Simulation summary

| Compound | Space group | System | Theory | Remark | Result | lab value |
|---|---|---|---|---|---|---|
| MnP-type iridium monosilicide | #62 | (001)-oriented surface, 6.3 Å film | PBEsol | - | E<sub>vac</sub> − E<sub>F</sub> 4.97 eV | IrSi (Pnma): work function 5.08 eV (photoemission in UHV) |
| orthorhombic PdSeS | #29 | - | PBE | - | calculated E<sub>g</sub>^dir 1.090 eV | PdSeS (alloy, Pbca): band gap 0.65 eV |
| cubic SiGe<sub>7</sub> | #215 | - | GFN1-xTB (tight binding) | - | enthalpy of mixing ΔH<sub>mix</sub> with respect to pure Fd-3m silicon and Fd-3m germanium -19.05 meV atom⁻¹ | - |
| monoclinic CdZn<sub>4</sub>S<sub>3</sub>Se<sub>2</sub> | #8 | - | LDA | - | length of lattice vector a 6.721 Å; cell parameter along the b axis 3.889 Å; lattice constant c 16.15 Å; density 4.990 g cm⁻³; avg. NN distance r<sub>NN</sub> 2.352 Å; average nearest-neighbor distance around S (CN = 4) 2.378 Å | - |
| tetragonal Hf<sub>2</sub>PtNiGe<sub>2</sub> | #115 | Ag<sub>Ni</sub>, 1 in 4 | optB88-vdW | doubtful: it includes the strain energy of another functional's geometry | substitution energy E<sub>sub</sub> 2.42 eV | - |
| rhombohedral InAl<sub>4</sub>P<sub>3</sub>As<sub>2</sub> | #160 | - | PBE | - | average volume per atom 23.0 Å3/atom | - |
| trigonal InGaN<sub>2</sub> | #156 | (11-20)-oriented surface, 8.3 Å film | PBEsol | - | electron affinity 4.58 eV | - |
| hexagonal MoPI | #186 | 2D form, 2 layers | rev-vdW-DF2 | - | mean density of states in a window of roughly ±0.2 eV centred on E<sub>F</sub> 0.502 states/eV per atom | - |
| tetragonal zirconium(IV) silicate | #141 | (100)-oriented surface, 9.9 Å film | PBE0@PBE | - | calculated E<sub>g</sub>^dir 7.253 eV | - |
| orthorhombic NiRh<sub>3</sub>Cu<sub>2</sub>Al<sub>2</sub> | #42 | - | RPBE | - | mean density of states in a window of roughly ±0.4 eV centred on E<sub>F</sub> 0.813 states/eV per atom | - |
| α-quartz SiO2 | P3221 | (0001) surface, 7.3 Å film | vdW-DF | - | surface energy 2.37 J/m^2 | SiO2 (quartz, P3121): mean surface energy 0.78 J/m² (powder) |
| hcp Li | P63/mmc | Ga substituting for Li, 1 in 36 | LDA | - | mean density of states in a window of roughly ±0.4 eV centred on E<sub>F</sub> 0.434 states/eV per atom | - |
| monoclinic Cd<sub>3</sub>Zn<sub>3</sub>Se<sub>3</sub>Te<sub>2</sub>S | #8 | - | Stillinger-Weber (force field) | - | bulk elastic modulus 62 GPa | - |
| B3 aluminium antimonide | - | (110)-oriented surface, 4.4 Å film | PBEsol | - | avg. NN distance r<sub>NN</sub> 2.621 Å; height difference between the highest and lowest nuclei in the film 2.751 Å; minimum atomic pair distance r<sub>min</sub> 2.621 Å | - |
| Cr<sub>2</sub>AlB<sub>2</sub> MAB phase | - | Ga<sub>Al</sub>, under +1% of biaxial strain in the (100) plane (on the ordered crystal's own axes), 1 in 5 | r²SCAN | doubtful: it includes the strain energy of another functional's geometry | substitution energy E<sub>sub</sub> 0.82 eV | - |
| W2MoGe2Si4 | Fmm2 | - | rev-vdW-DF2 | - | mean density of states in a window of roughly ±0.2 eV centred on E<sub>F</sub> 0.123 states/eV per atom | - |
| B20 CoGe | P213 | - | PBE+rVV10L | doubtful: it includes the strain energy of another functional's geometry | E<sub>f</sub> -0.23 eV per atom | - |
| LaScTa₂O₈ | C222 | - | LAK | doubtful: it includes the strain energy of another functional's geometry | E<sub>f</sub> -3.50 eV per atom | - |
| KNbO3 | Amm2 | neutral K vacancy, 30-atom cell, from the pure elements | PBEsol | - | formation enthalpy 4.55 eV | - |
| tetragonal bismuth oxyselenide | #139 | - | r²SCAN | - | calculated band-gap energy 0.90 eV | - |
| tritantalum pentanitride | - | (001) thin film, about 10 Å thick | HSE06@PBE | - | calculated E<sub>g</sub>^dir 2.573 eV | - |
| Ag2ClI | P4mm | - | LDA | - | calculated band-gap energy 1.03 eV | - |
| Li6AsPO8 | Pm | - | PBE | doubtful: it includes the strain energy of another functional's geometry | E<sub>f</sub> -2.15 eV per atom | - |
| BGaAlSb3 | P3m1 | (11-20) surface, 8.3 Å film | PBEsol | - | ionization potential (IP) 4.70 eV | - |